{"formula": "CsBiGeS4", "sg": "P21/c", "xc": "optB86b-vdW", "average volume per atom [Å3/atom]": 28.2, "measured": "volume = 28.72 Å³/atom (153 K, diffraction)"}
{"formula": "InPS4", "sg": "I-4, No. 82", "xc": "BEEF-vdW", "a [Å]": 5.856, "c-axis length [Å]": 9.226, "measured": "a = 5.6, c = 9.02 Å (structure determination)"}
{"formula": "Fe2P-type Pt2Ge", "sg": "P-62m", "xc": "vdW-DF-cx", "average volume per atom [Å3/atom]": 15.3}
{"formula": "MoSi2-type Al2Os", "xc": "MACE-MPA-0 (a learned potential that was trained on PBE), at its own relaxed structure and not DFT's", "E_f [eV/atom]": -0.56}
{"formula": "YAG (Y3Al5O12)", "sg": "Ia-3d", "xc": "r²SCAN0", "shear modulus (isotropic average) [GPa]": 120, "polycrystalline elastic modulus E [GPa]": 299, "Poisson's ratio of a randomly oriented polycrystal": 0.247, "elastic constant C11 [GPa]": 355, "elastic constant C12 [GPa]": 118, "elastic constant C13 [GPa]": 118, "measured": "shear modulus = 115.7 GPa (ceramic), Young's modulus = 280 GPa (garnet, 300 K), Poisson's ratio = 0.25 (single crystal, 295 K, from measured single-crystal elastic constants), C11 = 333.5 GPa (garnet), C12 = 111 GPa (single crystal)"}
{"formula": "scandium germanide (Sc5Ge3)", "sg": "P6_3/mcm, No. 193", "xc": "LAK", "a [Å]": 8.008, "c-axis length [Å]": 5.915, "measured": "a = 7.939, c = 5.883 Å (Mn5Si3 type, x-ray diffraction)"}
{"formula": "L12 Al3Sc", "xc": "MS2", "shear modulus (isotropic average) [GPa]": 72.0, "polycrystalline elastic modulus E [GPa]": 171, "Poisson's ratio of a randomly oriented polycrystal": 0.191, "elastic constant C11 [GPa]": 193, "elastic constant C12 [GPa]": 42.1, "elastic constant C13 [GPa]": 42.1, "measured": "shear modulus = 68 GPa (L1_2, 298 K), Young's modulus = 166 GPa (295 K), Poisson's ratio = 0.201"}
{"formula": "Li2GeO3", "sg": "Cmc21", "xc": "PBE0", "average volume per atom [Å3/atom]": 10.6, "measured": "volume = 10.66 Å³/atom (diffraction)"}
{"formula": "rock-salt ClRb", "xc": "rev-vdW-DF2", "vL [km/s]": 3.18, "transverse speed of sound [km/s]": 1.74, "Debye temperature [K]": 166, "measured": "longitudinal speed of sound = 3.093 km/s (NaCl structure, polycrystal, derived from elastic constants and density, VRH average), transverse speed of sound = 1.653 km/s (rock salt, 300 K, Hill average of single-crystal elastic constants, ultrasonic pulse), Debye temperature = 165 K (calorimetric, limit T to 0 K)"}
{"formula": "cerium osmium phosphide (CeOs4P12)", "sg": "Im-3, No. 204", "xc": "DFT (r2SCAN)", "bulk modulus [GPa]": 188, "measured": "bulk modulus = 150 GPa (filled skutterudite, LaFe4P12 type, x-ray diffraction)"}
{"formula": "FeB-type LaSi", "xc": "DFT-PBE", "average volume per atom [Å3/atom]": 25.7, "measured": "volume = 25.16 Å³/atom (diffraction)"}
{"formula": "Ti4Ni2O", "sg": "Fd-3m", "xc": "r²SCAN+rVV10", "shear modulus (isotropic average) [GPa]": 103, "polycrystalline elastic modulus E [GPa]": 258, "Poisson's ratio of a randomly oriented polycrystal": 0.257, "elastic constant C11 [GPa]": 310, "elastic constant C12 [GPa]": 110, "elastic constant C13 [GPa]": 110, "measured": "Ti4Ni2O (phase not stated): Young's modulus = 261.9 GPa (reaction phase in brazed joint, nanoindentation)"}
{"formula": "tephroite (Mn2O4Si)", "xc": "PET-OMATPES (a learned potential that was trained on r²SCAN), at its own relaxed structure and not DFT's", "average volume per atom [Å3/atom]": 11.5, "measured": "volume = 11.61 Å³/atom (diffraction)"}
{"formula": "orthorhombic LaFeO3", "sg": "Pnma", "case": "on the r2SCAN+U structure", "xc": "hybrid DFT (HSE06)", "computed band-gap energy [eV]": 3.65}
{"formula": "defect stannite HgIn2Te4", "case": "after r2SCAN+rVV10 structural relaxation", "xc": "r²SCAN+rVV10 with independent particles and r²SCAN+rVV10's gap", "remark": "at long wavelengths", "n": 3.24, "optical birefringence": 0.0314}
{"formula": "potassium copper sulfide (KCu3S2)", "sg": "C2/m, No. 12", "xc": "HSE06+D3", "computed band-gap energy [eV]": 1.66, "measured": "band gap = 1.46 eV (powder, UV-vis absorption)"}
{"formula": "diamond-cubic Ge", "xc": "HSEsol", "zone-center transverse-optic mode frequency ωTO [cm⁻¹]": 307, "LO(Γ) frequency [cm⁻¹]": 307, "measured": "zone-centre TO phonon = 9.02 THz, or 301 cm⁻¹ (diamond), zone-centre LO phonon = 300.7 cm⁻¹ (TO and LO equal, Raman)"}
{"formula": "karrooite (MgO5Ti2)", "xc": "DFT-PBEsol", "b lattice parameter [Å]": 9.710, "c-axis length [Å]": 9.999, "measured": "a = 3.745, b = 9.728, c = 9.99 Å (diffraction, on the paper's own axes)"}
{"formula": "alpha-AlH3", "xc": "rev-vdW-DF2", "a [Å]": 4.425, "c-axis length [Å]": 11.837, "measured": "a = 4.449, c = 11.804 Å (powder)"}
{"formula": "indium iodide (InI)", "sg": "Cmcm, No. 63", "case": "after r2SCAN+rVV10 structural relaxation", "xc": "CAM-B3LYP", "computed minimum direct band gap [eV]": 4.11}
{"formula": "Ni-Ti-Al compound Ni2TiAl", "sg": "Fm-3m, No. 225", "xc": "r²SCAN+D4", "a [Å]": 5.832, "measured": "a = 5.872 Å (Cu2MnAl type)"}
{"formula": "CrGe2LiO6 pyroxene", "xc": "r²SCAN+D3", "remark": "in its own antiferromagnetic order", "net spin moment [Bohr magnetons per atom]": 0.00}
{"formula": "LuCo3", "sg": "R-3m", "xc": "BEEF-vdW", "average volume per atom [Å3/atom]": 14.3}
{"formula": "zinc-blende GaN", "xc": "RPBE", "zone-center transverse-optic mode frequency ωTO [cm⁻¹]": 503, "measured": "zone-centre TO phonon = 552 cm⁻¹ (zincblende)"}
{"formula": "antifluorite Li2Te", "xc": "r²SCAN+rVV10", "binding energy per atom relative to free atoms [eV/atom]": 3.09, "measured": "cohesive energy = 2.97 eV per atom (heats of formation)"}
{"formula": "half-Heusler BiLaPd", "xc": "PBE0", "E_f [eV/atom]": -1.26}
{"formula": "lanthanum nickel oxide (LaNiO2)", "sg": "P4/mmm, No. 123", "xc": "revTPSS", "a [Å]": 3.939, "c-axis length [Å]": 3.348, "measured": "a = 3.958, c = 3.363 Å (infinite-layer tetragonal, 300 K, powder XRD)"}
{"formula": "C15 Co2Hf", "xc": "DFT (r2SCAN)", "average volume per atom [Å3/atom]": 13.6, "measured": "volume = 13.68 Å³/atom (diffraction)"}
{"formula": "lithium magnesium vanadium oxide (LiMgVO4)", "sg": "Cmcm, No. 63", "xc": "DFT-PBE", "a [Å]": 5.691, "b lattice parameter [Å]": 8.663, "c-axis length [Å]": 6.285, "measured": "a = 5.628, b = 8.612, c = 6.238 Å (293 K, diffraction, on the paper's own axes)"}
{"formula": "3C-CSi", "sg": "F-43m, No. 216", "xc": "PBE0", "shear modulus (isotropic average) [GPa]": 202, "polycrystalline elastic modulus E [GPa]": 471, "Poisson's ratio of a randomly oriented polycrystal": 0.163, "elastic constant C11 [GPa]": 418, "elastic constant C12 [GPa]": 141, "elastic constant C13 [GPa]": 141, "measured": "shear modulus = 192 GPa (zinc blende (3C, beta), quoted earlier experiment), Young's modulus = 420 GPa (β), Poisson's ratio = 0.17 (β), C11 = 390 GPa (cubic), C12 = 142 GPa (zinc blende (3C, beta), quoted earlier experiment)"}
{"formula": "monoclinic HfO2", "sg": "P21/c", "case": "on the r2SCAN structure", "xc": "G0W0@HSE06", "computed band-gap energy [eV]": 6.60, "measured": "band gap = 5.8 eV (monoclinic)"}
{"formula": "farringtonite Mg3O8P2", "sg": "P2_1/c, No. 14", "xc": "r²SCAN+D4", "computed minimum direct band gap [eV]": 6.03}